Calculated properties

Compound, Symmetry, Case, Functional, Remark, Result, measured
GeP4SiZn2, "Pc, #7", +1.2% biaxial strain in the (010) plane, r2SCAN, -, average volume per atom 19.7 A^3/atom, -
Al12NbTaTi2, "Pmmm, #47", -, r2SCAN, -, lattice parameter a 3.824 Å; lattice constant b 7.647 Å; unit-cell parameter c 8.565 Å; density 4.598 g cm⁻³; average nearest-neighbor distance 2.703 Å; min. Al–1NN distance 2.700 Å, -
Br2F2Sn, "Cmmm, #65", -2.4% biaxial strain in the (010) plane, r2SCAN+D3(BJ), without LO-TO splitting, highest-frequency Γ mode without LO–TO splitting 531 cm^-1, -
3R-MoS2, -, -, GLLB-SC, -, electron effective mass m* 0.62 m₀, "MoS2 (P63/mmc): electron mass 0.85 m_e (approximate, electron-doped surface layer, density of order 1e13 cm-2, ARPES)"
Sr2TiNbO6, P4/mmm, +3% biaxial strain in the (001) plane, revTPSS, -, D(E) averaged from about 0.2 eV below to about 0.2 eV above E_F 0.229 states/eV per atom, -
O2PtS2Sr2, "I4/mmm, #139", -, r2SCAN, doubtful: it includes the strain energy of another functional's geometry, enthalpy of formation -1.71 eV/atom, -
CrO3Ti, "R32, #155", +3% biaxial strain in the (0001) plane, PBE+U, -, calculated bandgap 0.00 eV, -
Ge3NiPt2Ti3, "I-4m2, #119", -, GW (G0W0 from PBEsol), -, calculated E_g^dir 0.996 eV, -
cubic perovskite BaO3Ti, -, +1% uniaxial strain along [110], PW91+U, -, calculated bandgap 1.95 eV, "unstrained BaO3Ti (Pm-3m): band gap 3.41 eV (thermal gap from high-temperature equilibrium conductivity (above 600 C), conductivity minimum vs PO2)"
NiSi2, Fm-3m, +0.75% biaxial strain in the (001) plane, MACE-MPA-0 (machine-learned potential), -, average volume per atom 13.5 A^3/atom, unstrained NiSi2 (Fm-3m): volume 13.17 Å³/atom (diffraction)
VOCl, -, "sheet, -2% biaxial strain in its plane", r2SCAN+rVV10, -, maximum local spin moment 1.873 Bohr magnetons, -
Cu2Ga2SSe3, C2, -, PET-OMat-S (machine-learned potential), without LO-TO splitting, highest-frequency Γ mode without LO–TO splitting 304 cm^-1, -
Ge3N8Si3, "Pm, #6", +0.75% biaxial strain in the (100) plane, PBE+D3(BJ), -, calculated E_g^dir 3.261 eV, -
C2Cr4GaTl, "P-6m2, #187", -, PET-OMat-S (machine-learned potential), -, bulk modulus K 130 GPa, -
AlAsGaP, "Pmm2, #25", -2.4% uniaxial strain along [010], PBEsol, doubtful, direction-averaged optical dielectric constant 10.37; mean long-wavelength refractive index 3.220, -
InMg2Mn, "Fm-3m, #225", -, MACE-MPA-0 (machine-learned potential), -, elastic tensor component C11 26.28 GPa; elastic tensor component C12 40.69 GPa; elastic tensor component C44 30.44 GPa, -
NaAgSe, P4/nmm, -, r2SCAN, -, enthalpy of formation -0.75 eV/atom, -
C3Ge2Pb5, "P3m1, #156", -, PBE, -, average volume per atom 24.0 A^3/atom, -
HfNbTi2Si4, Pmmm, -, PBE, -, D(E) averaged from about 0.2 eV below to about 0.2 eV above E_F 0.584 states/eV per atom, -
altaite (PbTe), -, +1.6% biaxial strain in the (111) plane, LDA, -, energy difference ΔE with respect to the unstrained lattice 3.280 meV/atom; mean in-plane stress (negative in compression) 1.008 GPa, -
MnS, "I-4m2, #119", -, PBE, -, maximum local spin moment 3.864 Bohr magnetons, "MnS (α, Fm-3m): ordered moment 5 μB (for Mn, 4.2 K)"
Ge3Si2Sn, "Cm, #8", -, RPBE, -, calculated bandgap 0.00 eV, -
Ge2Ni3PdSi2, "Pm, #6", -, PBE, -, D(E) averaged from about 0.2 eV below to about 0.2 eV above E_F 0.303 states/eV per atom, -
rhombohedral Sb, -, +1.5% uniaxial strain along [11-20], r2SCAN, doubtful, D(E) averaged from about 0.2 eV below to about 0.2 eV above E_F 0.056 states/eV per atom, -